First-principles data

- BaFeO3 [P63/mmc], +2.25% shear strain between [1-100] and [11-20]: SevenNet-0 (machine-learned potential) energy relative to the unstrained structure 0.756 meV/atom, shear stress 0.746 GPa
- Sr2ZrHfO6 [P4/mmm]: PBEsol cell volume per atom 14.0 A^3/atom
- TiAs [Fm-3m], -4.5% (001) biaxial strain, out-of-plane dimension fixed: WC average DOS within approximately ±0.2 eV of the Fermi level 0.657 states/eV per atom, ⟨vF⟩ 4.941 10⁵ m/s, energy relative to the unstrained structure 88.25 meV/atom, half-trace of the in-plane stress tensor (compression negative) -20.89 GPa
- YNa5Se2S2 [P2_1]: PBEsol cell volume per atom 24.9 A^3/atom
- ordered Mg0.75Zn0.25O [P4/mmm]: PBEsol cell volume per atom 9.5 A^3/atom
- ordered In0.25Al0.25Ga0.5As0.5Sb0.5 [Pm]: PBEsol formation energy -0.18 eV atom⁻¹
- Ti4Ir7Ge6 [Im-3m], on the lattice of Ti4Co7Ge6: PBEsol average nearest-neighbor distance 2.422 Å, average distance from the Ir site to the atoms in its nearest-neighbour shell 2.377 Å
- h-BN [P63/mmc], +1.6% uniaxial strain along [11-20]: PW91 calculated energy band gap 3.46 eV [measured: unstrained BN (hexagonal, P63/mmc): band gap = 5.95 eV (single crystal, direct)]
- CsCl-type AlTi: PBEsol+U cell volume per atom 15.7 A^3/atom
- Ga5CuSe8 [F-43m]: r2SCAN mass per unit volume 5.713 g/cm^3, average nearest-neighbor distance 2.463 Å, lattice parameter a 10.67 Å, average distance from the Ga site to the atoms in its nearest-neighbour shell 2.580 Å
- Cu2InGaO4 [C2/m], -2% uniaxial strain along [001]: r2SCAN energy relative to the unstrained structure 2.848 meV/atom, axial stress under uniaxial loading (tensile positive) -3.708 GPa
- Li2PNbS6 [R3], +1% uniaxial strain along [1-100]: PBE+D3(BJ) c-axis lattice parameter 17.84 Å, mass per unit volume 2.802 g/cm^3, average nearest-neighbor distance 2.173 Å, shortest Li–neighbor distance in the first coordination shell 2.396 Å, longest center-to-vertex distance in the Li coordination polyhedron 2.435 Å, strain averaged over the two transverse directions -0.247 %
- HfGeSi2O8 [Immm]: r2SCAN hole effective mass (harmonic mean over directions) 1.517 m_e
- SnHfGeSiO8 [P2]: HSE06 calculated energy band gap 4.18 eV
- Sn3GeSSe7, sheet: PBEsol (remark: doubtful) E_vac − E_CBM 5.45 eV
- FeV4SiC2 [I4/mcm]: PBE lattice parameter a 5.725 Å, c-axis lattice parameter 10.31 Å
- ordered Al0.2Ga0.8As [R3m]: MACE-MPA-0 (machine-learned potential) elastic Debye temperature θD 307.2 K
- NbPb2ScO6 [P4/mmm]: PBEsol cell volume per atom 13.2 A^3/atom
- SbB3N4 [Imm2], P = 3 GPa: rVV10 average DOS within approximately ±0.2 eV of the Fermi level 0.210 states/eV per atom
- ordered SnGe1.5Si0.5N4 [Cm], +1.2% axial strain in the [001] direction: PBEsol CBM effective mass 0.17 m_e
- NbInO4 [Cmmm], +3.6% (010) biaxial strain: PBEsol lattice parameter a 7.006 Å, unit cell dimension b 6.836 Å, c-axis lattice parameter 3.248 Å, mass per unit volume 5.801 g/cm^3, average nearest-neighbor distance 2.040 Å, shortest In–neighbor distance in the first coordination shell 2.182 Å
- Fe3RuW2 [Ama2]: PW91 average DOS within approximately ±0.4 eV of the Fermi level 1.150 states/eV per atom, spin polarization around the Fermi energy 6.16 %, largest local magnetic moment (spin contribution) 1.184 Bohr magnetons
- zinc-blende GaN [F-43m]: PBEsol CBM effective mass 0.16 m_e [measured: electron mass = 0.15 m_e (zincblende)]
- ordered Ta0.75Nb0.25S2, 2D sheet: r2SCAN frequency of the lowest Γ-point optical mode (negative values denote imaginary frequencies) 98.59 cm⁻¹
- Au2Ag3Pd3 [P4mm]: EAM (force field) bulk elastic modulus 143 GPa
- rhombohedral Al4C3 [R-3m], +4.5% biaxial strain in the (0001) plane, other dimensions held: PBE (remark: without LO-TO splitting) highest Γ-point phonon frequency 825 cm⁻¹ [measured: unstrained Al4C3 (R-3m): highest zone-centre phonon = 864.4 cm⁻¹ (powder, Raman)]
- ordered FeGa0.5Al0.5 [P4/mmm]: PBE polycrystalline Poisson's ratio ν (Hill average) 0.282, polycrystalline P-wave velocity 6.418 km s⁻¹, speed of sound (shear waves, polycrystal) 3.535 km s⁻¹, elastic Debye temperature θD 512.5 K
- FeOF [Pmn2_1], -3.6% (001) biaxial strain: LDA magnetic moment per atom 0.00 μ_B/atom
- Ni2CaGe2 [I4/mmm]: LDA average DOS within approximately ±0.2 eV of the Fermi level 0.598 states/eV per atom
- V3MoO8 [Cm], P = 12 GPa: r2SCAN cell volume per atom 10.8 A^3/atom
- Co2Si [Pnma], spins ferromagnetic: LDA (remark: doubtful: it includes the strain energy of another functional's geometry) formation energy -0.45 eV atom⁻¹ [measured: Co2Si (Co2Si type, orthorhombic, Pnma): formation enthalpy = -27.6 kcal/mol]
- AgBiNb2O6 [Pmm2]: PBEsol (remark: doubtful: the gap is so narrow that the bands may be inverted) hole effective mass (harmonic mean over directions) 0.747 m_e